formula	space group	case	functional	remark	highest-frequency Γ mode without LO–TO splitting [cm-1]	experiment
alpha-Al2O3	R-3c	at 5 GPa	DFT-PBEsol	without LO-TO splitting	758	Al2O3 (corundum, R-3c) at ambient pressure: highest zone-centre phonon = 751 cm⁻¹ (ceramic, Raman backscattering)
β-Ti3Au	Pm-3n	+1.6% biaxial strain in the (001) plane	PET-MAD-S 1.6 (machine-learned potential)	without LO-TO splitting	295	-